## LaPd2Si3 (P6/mmm)
PET-OMat-S (machine-learned potential) results
shear modulus (Hill average): 36.01 GPa
Young's modulus (Hill average): 97.24 GPa
elastic constant C11: 153.5 GPa
elastic constant C12: 96.90 GPa
elastic constant C13: 65.73 GPa
elastic constant C33: 212.2 GPa

## CaRuO2S (P4/mmm)
PBEsol results
remark: doubtful
largest spin moment on one atom: 0.012 μB

## BAs (P6_3/mmc), P = 3 GPa
rev-vdW-DF2 results
volume: 16.7 Å³/atom
measured: BAs (F-43m) at ambient pressure: volume 13.63 Å³/atom (diffraction)

## LuScAl2O6 (P4/mmm)
SevenNet-0 (machine-learned potential) results
energy of formation: -3.03 eV/atom